Calculated properties

IrLa2Ba in R-3m, +0.5% equibiaxial strain in (0001) / TM / N(E) within ~0.2 eV of EF: 0.947 states/eV per atom / ΔE vs. the undeformed cell: 0.312 meV per atom / half-trace of the in-plane stress tensor (compression negative): 0.296 GPa
InGaAl3Sb5 in R3m, R3m order with 29% unlike pairs / HSE06 / calculated band gap: 0.91 eV
NiPtZr2Ge2 in R3m / r2SCAN / calculated lowest direct bandgap: 1.389 eV
Sn2Sc2Mg in P4/mbm, in the unit cell of MgSc2Ge2 / r2SCAN / N(E) within ~0.2 eV of EF: 0.349 states/eV per atom
Ti5Co6Ni in Immm / r2SCAN / lattice constant a: 3.992 Å / cell parameter along the b axis: 6.217 Å / cell length c: 11.90 Å / volumetric mass density: 7.329 g/cm³ / average nearest-neighbor distance: 2.453 Å / shortest bond length from Co to its first coordination sphere: 2.415 Å
MoHf3C4 in I4/mmm / HISS / calculated band gap: 0.00 eV
V3B4 in Immm, +3% shear strain between [001] and [010] / r2SCAN / N(E) within ~0.2 eV of EF: 0.387 states/eV per atom / ΔE vs. the undeformed cell: 5.653 meV per atom / tangential stress: 7.130 GPa
Ni3Ti in Pmmn / SevenNet-l3i5 (machine-learned potential) / minimum optical phonon frequency ω_min at the Γ point (imaginary modes negative): 117.1 cm-1
Mn2VTiS8 in P-1 / r²SCAN+rVV10 / net spin moment: 0.58 μB/atom
Cd5Se4Te in R3m, -0.5% biaxial strain in the (11-20) plane / HSE06 / calculated lowest direct bandgap: 0.896 eV / ΔE vs. the undeformed cell: 0.471 meV per atom / half-trace of the in-plane stress tensor (compression negative): -0.387 GPa [measured: CdSe0.8Te0.2 (alloy, P63mc): band gap 1.56 eV (film, optical absorption)]
B1 CrC, -2% equibiaxial strain in (001) / MACE-MPA-0 (machine-learned potential) / mean atomic volume: 7.9 Å3/atom
CH4N2Te in Pnma / r²SCAN+D3(BJ) / mean atomic volume: 13.6 Å3/atom
Ba2Se3 in P-1 / r²SCANh / calculated lowest direct bandgap: 2.212 eV
CuAu2Ta in P4/mmm / M06-SX / N(E) within ~0.2 eV of EF: 0.329 states/eV per atom / average band velocity magnitude at EF: 10.11 10⁵ m/s
SnKAs in P6_3mc, +1% equibiaxial strain in (10-10) / r2SCAN / cell length c: 12.94 Å / volumetric mass density: 4.009 g/cm³ / average nearest-neighbor distance: 2.924 Å / shortest bond length from Sn to its first coordination sphere: 2.725 Å / longest Sn–neighbour distance in the first coordination sphere: 2.739 Å / strain perpendicular to the (10-10) plane: -0.544 % [measured: unstrained SnKAs (P63mc): a = 4.1, c = 12.824 Å (298 K, powder XRD)]
TaLiO3 in Cmcm / rVV10 / mean atomic volume: 14.2 Å3/atom [measured: TaLiO3 (R3c): volume 10.56 Å³/atom (diffraction)]
Cu2Pt3Mo in P4/mmm / SCAN / calculated band gap: 0.00 eV
ordered Mg0.4Cd0.2Zn0.4Se in I-4m2, uniaxial strain ∥ [100]: +1.2% / PBEsol / calculated band gap: 1.44 eV
BiSbTe3, isolated sheet, uniaxially strained by +4% along a shortest lattice vector / PBEsol+D3(BJ) / conduction band minimum below the vacuum level: 4.65 eV
MoTi3Si4 in Pmmm / PBEsol / heat of formation: -0.51 eV per atom
NiFe2B3 in R32, in the unit cell of Fe2RuB3 / PBEsol / net spin moment: 0.25 μB/atom
Ni3VTi2 in R-3m, in the unit cell of Zr2VNi3 / r²SCAN+rVV10 / N(E) within ~0.2 eV of EF: 1.396 states/eV per atom
half-Heusler TiPtGe in F-43m, +1.5% uniaxial strain along [110], other dimensions held / rSCAN / harmonic mean of the directional hole effective masses: 0.673 mₑ / ΔE vs. the undeformed cell: 2.837 meV per atom / tension-positive uniaxial stress: 3.910 GPa
HgAu2SiS2Se2 in Fmm2 / PBEsol / mean atomic volume: 23.4 Å3/atom